First-principles data

When perovskite FeSrO$_3$ is calculated with DFT-r2SCAN, the net magnetization is 0.79 Bohr magnetons per atom. In the lab, it shows a saturation moment per atom of 0.7 μB (in a saturating field, 4 K, pulsed-field magnetization along [111]).

We ran DFT-PBEsol on CuAgAl2Te4 (Ama2) and found that its formation energy is -0.23 eV per atom.

We ran MACE-MPA-0 (machine-learned potential) on Ta$_2$LuYO$_8$ (#82) and found that its atomic volume is 12.5 Å^3/atom.

We ran optB88-vdW on a freestanding sheet of ordered W$_{0.5}$Mo$_{0.5}$Te$_2$ and found that its electron work function is 4.71 eV.

We ran DFT-PBEsol on Ti$_2$FeS$_4$ (#216) and found that its net magnetization is 0.00 Bohr magnetons per atom.

When Nb$_2$MgO$_5$ (#63) is calculated with DFT-PBEsol, the atomic volume is 12.3 Å^3/atom.

When TiZnAu (I4mm) is calculated with DFT-PBEsol, the net magnetization is 0.22 Bohr magnetons per atom.

When La3Cu2 (I4/mmm) is calculated with DFT-HSE06, the atomic volume is 27.9 Å^3/atom.

When Mn$_3$As (#223) is calculated with SevenNet-0 (machine-learned potential), the formation energy is -0.06 eV per atom.

We ran HSE12s on MgAg2ZrSe4 (I-4) (on the lattice of MgAg2TiSe4) and found that its Θ$_D$ (elastic) is 144.0 K.

When InNiZrLi (#129) is calculated with DFT-PBEsol, the lowest zone-center optical phonon frequency (negative if imaginary) is 68.76 cm-1.

We ran PET-OMat-S (machine-learned potential) on PrRbS$_2$ (#166) (ε$_{biax}$ = +1.5% in the (0001) plane, all other strains zero) and found that its E(ε) − E(0) is 4.106 meV atom⁻¹ and its average in-plane stress (σ$_{xx}$ + σ$_{yy}$)/2 (tensile > 0) is 1.406 GPa.

When BiScBa$_2$N$_6$ (#123) is calculated with r2SCAN+SOC, the atomic volume is 16.1 Å^3/atom.

We ran DFT-PBEsol on PdNb$_2$Ta$_8$ (#12) (-1.6% axial strain in the [010] direction) and found that its atomic volume is 17.2 Å^3/atom.

When ordered NaBr$_{0.5}$I$_{0.5}$ (#74) is calculated with SevenNet-l3i5 (machine-learned potential), the B$_0$ is 17 GPa.

We ran DFT-r2SCAN on Al$_2$Co$_2$Ir$_2$ReHf (#115) and found that its electronic density of states near the Fermi level (within about 0.2 eV) is 0.588 states/eV per atom, its spin polarization ratio near the Fermi energy is 16.03 % and its max. atomic spin moment m$_s$ is 0.992 Bohr magnetons.

When C$_{17}$H$_{15}$NO$_4$ (#1) is calculated with rVV10 (remark: doubtful: the cell isn't fully relaxed), the hole effective mass m$_h$* harmonically averaged over directions is 4.790 m_e.

When SiSSe (#46) is calculated with r2SCAN+D3(BJ), the CBM effective mass is 0.86 m_e.

When ZnSbP (#160) is calculated with DFT (LDA), the electronic density of states near the Fermi level (within about 0.2 eV) is 0.292 states/eV per atom and the average electron speed at the Fermi level is 9.616 10⁵ m/s.

When Pt$_4$ScLa$_3$ (#123) (using the Ca$_3$ScPt$_4$ cell parameters) is calculated with DFT-r2SCAN, the stiffness matrix element C44 is 29.06 GPa, the Poisson's ratio from the Hill-averaged bulk and shear moduli is 0.420, the v$_L$ (polycrystal) is 3.919 km/s, the aggregate shear-wave velocity V$_S$ is 1.456 km/s and the Θ$_D$ (elastic) is 181.1 K.

We ran DFT-r2SCAN on HfZnCu$_2$S$_4$ (#111) and found that its atomic volume is 19.7 Å^3/atom.

We ran DFT (LDA) on ordered Ba0.5Ca0.5YO4 (Cm) (remark: doubtful: it includes the strain energy of another functional's geometry) and found that its formation energy is -2.87 eV per atom.

We ran HSE06+D3 on Al$_2$MgGeO$_6$ (#164) ((0001)-plane biaxial strain: -1.6%) and found that its calculated electronic band gap is 2.12 eV.

When Cu$_2$Ta (#227) is calculated with DFT-r2SCAN, the Poisson's ratio from the Hill-averaged bulk and shear moduli is 0.379, the v$_L$ (polycrystal) is 4.522 km/s, the aggregate shear-wave velocity V$_S$ is 2.000 km/s and the Θ$_D$ (elastic) is 282.1 K.